Simulation summary

DFT-HSE06 gives Zr2PtCo3Ge4 (P-4m2) a calculated band gap of 0.00 eV.
DFT-HSE06 predicts that TlKCdO2 (I4mm) has a calculated band gap of 1.89 eV.
HSEsol gives BaCa$_{2}$Zn$_{2}$CdIn (R3m) ((1+1) SL) a calculated band gap of 0.00 eV.
DD-r²SCANH predicts that LaYZn₂As₂O₂ (P2₁/m, no. 11) (2/2 SL) has a calculated band gap of 1.66 eV.
HSE06+D3(BJ) gives sudovikovite (PtSe$_{2}$) a calculated band gap of 0.00 eV. Experiment gives PtSe2 (1T, P-3m1) a band gap of 0.62 eV (film, bilayer, scanning tunneling spectroscopy).
DFT-HSE06 predicts that MnPtNi$_{6}$ (P4/mmm) ((1+1) SL) has a calculated band gap of 0.00 eV.
DFT-HSE06 predicts that MgZnSi (Pmmn) ((2+2) SL) has a calculated band gap of 0.00 eV.
DFT-HSE06 gives BaSrOTe (Pma2) ((2+2) SL) a calculated band gap of 2.72 eV.
DFT-HSE06 predicts that SrHgBi (P63mc) (remark: doubtful) has a calculated band gap of 0.00 eV.
r²SCAN+D3(BJ) predicts that TiSnS$_{4}$ (C2/m) (remark: doubtful: the gap is so narrow that the bands may be crossed or inverted) has a calculated band gap of 0.03 eV.
DFT-r2SCAN gives full-Heusler Fe$_{2}$TiGe a calculated band gap of 0.49 eV.
DFT-HSE06 predicts that ordered Zn$_{0.5}$Cd$_{0.5}$TiO$_{3}$ (R3) ((2+2) SL) has a calculated band gap of 4.45 eV.
DFT-PBEsol gives Mn2CoGa (F-43m) (remark: doubtful) a calculated band gap of 0.00 eV. In the lab, it shows a band gap of 0 eV (metallic, no gap).
DFT-HSE06 gives AlB2-type VB$_{2}$ (P6/mmm) a calculated band gap of 0.00 eV. Experimentally, VB2 (P6/mmm) has a band gap of 0 eV (a metal, no gap).
DFT-HSE06 gives Ti6SnPb (Pm-3) (1 + 1 superlattice) a calculated band gap of 0.00 eV.
DFT (LDA) predicts that Sc$_{2}$HfIn (P4/mmm) has a calculated band gap of 0.00 eV.